Simulation summary

Cd3ZnS4 (P-43m); WC; atomic volume 23.0 Å^3/atom
InGa4P5 (R3m), +2% uniaxial strain along [0001]; MACE-MPA-0 (machine-learned potential); atomic volume 22.3 Å^3/atom
Ni2KSe2 (I4/mmm, tetragonal), under 12 GPa; HISS (remark: doubtful: it relaxed to a cell whose proportions differ from the given one's by over 8%); atomic volume 16.6 Å^3/atom [lab value: Ni2KSe2 (I4/mmm) at ambient pressure: volume 20.49 Å³/atom (diffraction)]
B7P2Bi3Sb2 (R3m); PET-MAD-S 1.6 (machine-learned potential); atomic volume 17.2 Å^3/atom
Cs2Ge2BrCl5 (Cm, monoclinic); r²SCAN; atomic volume 31.8 Å^3/atom
Ga5Hf (Cmmm, orthorhombic); PET-MAD-S 1.6 (machine-learned potential); atomic volume 17.0 Å^3/atom
Ga2PAs (Pmc21, orthorhombic); HSE06; atomic volume 21.6 Å^3/atom
Ta3VC4 (Pm-3m); HISS; atomic volume 10.4 Å^3/atom
CuPtLa2P2 (P-6m2, hexagonal); optB86b-vdW; atomic volume 20.6 Å^3/atom
Ta3VCN3 (P3m1, trigonal); HSE06; atomic volume 10.3 Å^3/atom
zinc silicate (I-42m, tetragonal), under 12 GPa; TM (remark: doubtful: it relaxed to a cell whose proportions differ from the given one's by over 8%); atomic volume 11.1 Å^3/atom [lab value: Zn2SiO4 (R-3) at ambient pressure: volume 12.52 Å³/atom (diffraction)]
Al5CoMo (P4/mmm, tetragonal); optB86b-vdW; atomic volume 14.9 Å^3/atom
Sn2Ge9C (P3m1, trigonal); PBEsol; atomic volume 22.9 Å^3/atom
Pb3GeSi6 (R3m, rhombohedral); PBEsol; atomic volume 25.6 Å^3/atom
Lu4Sr2BaO9 (R3, rhombohedral); r²SCAN+D3(BJ); atomic volume 15.4 Å^3/atom
Rh4Pt3Ir (R-3m, rhombohedral); r²SCAN; atomic volume 14.4 Å^3/atom
Ta2GeP (Pc, monoclinic); LDA; atomic volume 16.1 Å^3/atom
CdGeAsSb (Cc, monoclinic); PBEsol; atomic volume 27.8 Å^3/atom
K2Cu2SeS (C2/m); r²SCAN; atomic volume 22.8 Å^3/atom
As2SSe2 (R-3m, rhombohedral); LDA; atomic volume 21.4 Å^3/atom
Sr2P2O2S3 (C2/m, monoclinic); r²SCAN; atomic volume 19.6 Å^3/atom
GaBrI2 (Cm, monoclinic); LDA; atomic volume 34.2 Å^3/atom
Y6PO12 (R-3); PBEsol; atomic volume 12.6 Å^3/atom
AgZnPO4 (I-4), -1.6% biaxial strain in the (001) plane; r²SCAN+D3(BJ); atomic volume 13.9 Å^3/atom [lab value: unstrained AgZnPO4 (P21/c): volume 14.08 Å³/atom (296 K, diffraction)]
CaCl2 (P42/mnm); PBEsol; atomic volume 27.8 Å^3/atom [lab value: CaCl2 (Pnnm): volume 28.09 Å³/atom (diffraction)]
Co4LuLa3Si4 (I4mm, tetragonal); PBEsol (remark: doubtful: it relaxed to a cell whose proportions differ from the given one's by over 8%); atomic volume 18.3 Å^3/atom
Ga3AgSr (Fmm2, orthorhombic); HISS; atomic volume 21.5 Å^3/atom
AlNi2La2 (Immm, orthorhombic); PBEsol; atomic volume 20.0 Å^3/atom
IrRuPt2O8 (Immm); r²SCAN; atomic volume 10.8 Å^3/atom
Al4Au4Ti3Zr (C2/m, monoclinic); PET-OMat-S (machine-learned potential); atomic volume 17.0 Å^3/atom
TiHf2SiC4 (P3m1, trigonal); PET-MAD-S 1.6 (machine-learned potential); atomic volume 13.8 Å^3/atom
GeSiC (P3m1), at 12 GPa; r²SCAN+SOC; atomic volume 13.0 Å^3/atom